r2SCAN+U predicts that La1 Mn6 O12 (#148) has an atomic volume of 10.5 Å³/atom.

DFT-PBE predicts that Bi2 Cs1 Cu1 Se4 (#36) has an atomic volume of 30.9 Å³/atom.

DFT-PBE predicts that Dy1 In1 Pt2 (#225) has an atomic volume of 19.7 Å³/atom.

DFT-r2SCAN predicts that VCo2Ga5 (P42/m) has an atomic volume of 15.1 Å³/atom.

HSE06+D3 gives VOF3 (Imm2) an atomic volume of 13.5 Å³/atom. Experiment gives VOF3 (P21/c) a volume of 13.02 Å³/atom (183 K, diffraction).

r2SCAN+rVV10 predicts that rubidium tetrabromozincate (#11) has an atomic volume of 33.9 Å³/atom. Measurements on Rb2ZnBr4 (Pna21) find a volume of 35.64 Å³/atom (diffraction).

r2SCAN+rVV10 gives Cl2 O5 Sn1 Ta2 (#139) an atomic volume of 17.2 Å³/atom.

DFT-PBE predicts that Be6 N8 Si3 (#115) has an atomic volume of 9.5 Å³/atom.